Calculated properties

compound  space group  system  method  remark  result  observed
nickel platinum chloride (NiPtCl6)  R-3  -  optB86b-vdW  -  maximum site-projected spin moment 1.333 Bohr magnetons  -
vanadium ditelluride  P-6m2  -  TASK  -  maximum site-projected spin moment 1.576 Bohr magnetons  -
indium manganese zinc fluoride (In2MnZnF6)  Fm-3m  biaxially strained by -2% in the (110) plane  DFT-HSE06  -  maximum site-projected spin moment 4.448 Bohr magnetons; E_strain 3.977 meV per atom; avg. in-plane stress (+ = tension) -2.196 GPa  -
CoC2N2S2  C2/m  at 2 GPa  PBEsol+SOC  -  maximum site-projected spin moment 0.856 Bohr magnetons; maximum on-site orbital magnetic moment (absolute value) 0.033 Bohr magnetons  CoC2N2S2 (C2/m): ordered moment = 3.02 μB (for Co, at 1.5 K, by neutron diffraction, on a powder)
NiRe2O8  P-3m1  +3% biaxial strain in the (0001) plane  r²SCAN+rVV10+SOC  -  maximum site-projected spin moment 1.714 Bohr magnetons; maximum on-site orbital magnetic moment (absolute value) 0.113 Bohr magnetons  -
palladium ruthenium fluoride (PdRuF6)  R-3  +1% (0001) biaxial strain, out-of-plane dimension fixed  DFT-r2SCAN  -  maximum site-projected spin moment 1.408 Bohr magnetons; avg. in-plane stress (+ = tension) 0.711 GPa  -
V3GaO8  Cm  -3.6% uniaxial strain along [010]  optB88-vdW  -  maximum site-projected spin moment 1.248 Bohr magnetons  -
FeF4  Cmmm  -  DFT-HSE06  not the ground state; doubtful: the result may have an error that comes from the set-up or the analysis  maximum site-projected spin moment 3.392 Bohr magnetons  -
CoNi7  Fm-3m  -  PBEsol+SOC  -  maximum site-projected spin moment 1.682 Bohr magnetons; maximum on-site orbital magnetic moment (absolute value) 0.091 Bohr magnetons  -
PbRuTeO6  P312  -  CAM-B3LYP  -  maximum site-projected spin moment 1.343 Bohr magnetons  -
Ba2MnTeO6  Fm-3m  biaxially strained by +1.5% in the (001) plane  DFT-HSE06  not the ground state  maximum site-projected spin moment 4.402 Bohr magnetons; E_strain 3.510 meV per atom; avg. in-plane stress (+ = tension) 2.606 GPa  unstrained Ba2MnTeO6 (Fm-3m): ordered moment = 4.34 μB (for Mn, 2.1 K, neutron powder diffraction)
SrNi2F6  P-31m  -  PBEsol+SOC  -  maximum site-projected spin moment 1.666 Bohr magnetons; maximum on-site orbital magnetic moment (absolute value) 0.159 Bohr magnetons  -